Simulation summary

Q: What does PBE0 give for t-lanthanum vanadate?
A: The computed band gap is 5.44 eV.
As measured, LaVO4 (monoclinic monazite, P21/c) has a band gap of 3.4 eV (powder, 300 K, diffuse reflectance).

Q: What does r2SCAN meta-GGA give for tetragonal CsPt<sub>5</sub>SnTe<sub>2</sub> [P4/mmm]?
A: The surface energy γ of the lowest-energy face in its most stable termination is 0.27 J/m².